Computed values

Within r²SCAN, Se replacing Ti in Ba2TiO4 (barium orthotitanate) (P21/c) (substitution level 1/4) is found to have a calculated largest spacing between adjacent energy levels near the Fermi level of 3.594 eV and a calculated HOMO-LUMO gap of 3.594 eV. Bi replacing Ga in wolframite-type gallium tantalate (substitution level 1/4) was studied in HSE, where its calculated largest spacing between adjacent energy levels near the Fermi level equals 3.760 eV and its calculated HOMO-LUMO gap equals 3.760 eV. Experiment gives undoped GaTaO4 (P2/c) a band gap of 4.61 eV (powder, diffuse reflectance). Se replacing O in scheelite-type yttrium orthovanadate (substitution level 1/16) was studied in HSEsol, where its calculated largest spacing between adjacent energy levels near the Fermi level equals 2.415 eV and its calculated HOMO-LUMO gap equals 2.415 eV. Experimentally, undoped YVO4 (I41/amd) has a band gap of 3.5 eV. Within HSE, Zr replacing Ag in tetragonal silver indium sulfide (substitution level 1/10) (remark: doubtful: the moment doesn't fit the electron count, so bands are partly filled on this k-mesh) is found to have a calculated largest spacing between adjacent energy levels near the Fermi level of 1.351 eV, a calculated HOMO-LUMO gap of 0.000 eV, a total magnetization of the cell of 1.75 μ_B and a maximum atom-resolved spin moment of 0.933 μ_B. Experiment gives undoped AgInS2 (chalcopyrite, I-42d) a band gap of 1.87 eV (direct). Within HSE, Ga8P3As5 (R3m) is found to have a calculated largest spacing between adjacent energy levels near the Fermi level of 1.740 eV and a calculated HOMO-LUMO gap of 1.740 eV. P (phosphorus) (Amm2) was studied in DFT-LDA, where its calculated largest spacing between adjacent energy levels near the Fermi level equals 0.681 eV and its calculated HOMO-LUMO gap equals 0.681 eV. As measured, P (orthorhombic black phosphorus (A17), Cmce) has a band gap of 0.35 eV. Within EV93, NbCl2BrI (Immm) is found to have a calculated largest spacing between adjacent energy levels near the Fermi level of 1.125 eV and a calculated HOMO-LUMO gap of 1.125 eV. NaAgF2 (P63/mmc) was studied in r²SCAN, where its calculated largest spacing between adjacent energy levels near the Fermi level equals 1.959 eV and its calculated HOMO-LUMO gap equals 1.959 eV. Ge replacing Si in wurtzite-stannite copper zinc silicon sulfide (substitution level 1/4) was studied in WC, where its calculated largest spacing between adjacent energy levels near the Fermi level equals 1.277 eV and its calculated HOMO-LUMO gap equals 1.277 eV. In experiments on undoped Cu2ZnSiS4 (orthorhombic, wurtzite-derived, Pmn21), the band gap is 3.04 eV. Within HSE, a neutral H interstitial in CaFeTeO6 (P312) (27-atom cell) (remark: doubtful) is found to have a calculated largest spacing between adjacent energy levels near the Fermi level of 1.144 eV. Within DD-RSH-CAM, Mg replacing Na (site 3 of 3) in Na3InCl6 (R3) (substitution level 1/9) is found to have a calculated largest spacing between adjacent energy levels near the Fermi level of 3.185 eV, a calculated HOMO-LUMO gap of 2.817 eV, a total magnetization of the cell of 1 μ_B and a maximum atom-resolved spin moment of 0.504 μ_B. Pd3NiS4 (P42/m) was studied in HSE, where its calculated largest spacing between adjacent energy levels near the Fermi level equals 1.051 eV and its calculated HOMO-LUMO gap equals 1.051 eV. Ba2Ti13O22 (Cmce) was studied in HSE (remark: doubtful: the cell isn't fully relaxed), where its calculated largest spacing between adjacent energy levels near the Fermi level equals 0.345 eV and its calculated HOMO-LUMO gap equals 0.345 eV. Ca replacing Sc (site 1 of 2) in Sc2GaAl3N6 (P4mm) (substitution level 1/8) was studied in HSE, where its calculated largest spacing between adjacent energy levels near the Fermi level equals 1.824 eV and its calculated HOMO-LUMO gap equals 0.000 eV. S replacing Sb in Al2PSb (I-42d) (substitution level 1/10) was studied in HSE, where its calculated largest spacing between adjacent energy levels near the Fermi level equals 1.743 eV and its calculated HOMO-LUMO gap equals 0.000 eV. Within HSE, As replacing Se in Zn3S2Se (P3m1) (substitution level 1/4) (remark: doubtful) is found to have a calculated largest spacing between adjacent energy levels near the Fermi level of 2.017 eV, a total magnetization of the cell of 0.000 μ_B and a maximum atom-resolved spin moment of 0.000 μ_B.